DFT results

| formula | symmetry | method | remark | Pugh ratio (K/G) | compressional wave velocity [km/s] | transverse sound velocity [km/s] | average sound velocity [km/s] | Debye temperature T<sub>D</sub> [K] | lower limit of lattice thermal conductivity [W/m·K] | observed |
|---|---|---|---|---|---|---|---|---|---|---|
| K3Pt2O4 | Cmcm | r²SCAN | - | 2.44 | 3.40 | 1.75 | 1.96 | 222 | 0.56 | - |
| PtScF<sub>6</sub> | P-1 | r²SCAN | - | 1.20 | 3.11 | 1.95 | 2.15 | 266 | 0.68 | - |
| C<sub>13</sub>H<sub>14</sub>MnNO<sub>3</sub> | C2 | r2SCAN+rVV10 | - | 2.18 | 3.58 | 1.91 | 2.14 | 305 | 0.95 | - |
| SrPd2As2 | P4/nmm | r²SCAN | metallic, and in good metals electrons carry most of the heat | 3.18 | 4.27 | 2.01 | 2.26 | 248 | 0.63 | SrPd2As2 (ThCr2Si2-type, collapsed tetragonal, I4/mmm): Debye temperature 298 K (single crystal, calorimetric, low-temperature heat capacity) |
| Ca<sub>2</sub>AgScSe<sub>4</sub> | P2/m | r²SCAN | - | 1.99 | 4.62 | 2.53 | 2.82 | 292 | 0.65 | - |
| CaTiO(PO<sub>4</sub>) | C2/c | r2SCAN+U | - | 2.94 | 6.88 | 3.33 | 3.74 | 490 | 1.5 | - |
| C<sub>15</sub>H<sub>12</sub>ClNO<sub>2</sub> | C2 | r2SCAN+rVV10 | - | 2.52 | 3.52 | 1.79 | 2.01 | 277 | 0.85 | - |
| Ca<sub>2</sub>MgCu<sub>2</sub> | C2/c | r²SCAN | metallic, and in good metals electrons carry most of the heat | 2.21 | 4.47 | 2.38 | 2.65 | 278 | 0.63 | - |
| Bi<sub>2</sub>ZnF<sub>12</sub> | P-1 | r2SCAN+rVV10 | - | 1.54 | 3.00 | 1.77 | 1.96 | 246 | 0.65 | - |
| C<sub>8</sub>H<sub>6</sub>ClF<sub>3</sub>N<sub>2</sub>O<sub>4</sub> | P-1 | r2SCAN+rVV10 | - | 2.77 | 3.32 | 1.64 | 1.84 | 250 | 0.76 | - |
| manganese(III) hydrogen pyrophosphate (MnHP<sub>2</sub>O<sub>7</sub>) | P2<sub>1</sub>/c | r2SCAN+U | - | 1.07 | 5.35 | 3.45 | 3.79 | 504 | 1.4 | - |
| Mg<sub>3</sub>PtO<sub>2</sub>(BO<sub>3</sub>)<sub>2</sub> | C2/m | r²SCAN | - | 1.99 | 7.11 | 3.90 | 4.34 | 605 | 1.8 | - |
| Sr<sub>3</sub>CaAu<sub>6</sub>Sn<sub>4</sub> | R-3m | r²SCAN | metallic, and in good metals electrons carry most of the heat | 2.95 | 2.99 | 1.45 | 1.62 | 166 | 0.39 | - |
| Ba<sub>3</sub>Sr<sub>13</sub> | Amm2 | r²SCAN | metallic, and in good metals electrons carry most of the heat | 1.79 | 2.59 | 1.47 | 1.63 | 126 | 0.21 | - |
| BiSc2NbO8 | Cmmm | r²SCAN | - | 2.11 | 7.18 | 3.87 | 4.32 | 556 | 1.6 | - |
| FeSnWO<sub>6</sub> | C2/c | r2SCAN+U | - | 2.06 | 6.55 | 3.56 | 3.97 | 527 | 1.5 | - |